Heusler Fe₂VSn / vdW-DF-cx / lattice constant a 5.939 Å [measured: a = 5.959 Å (diffraction)]
Ce3Pd3Bi4 in I-43d / B3LYP / magnetic moment 0.1 μB/atom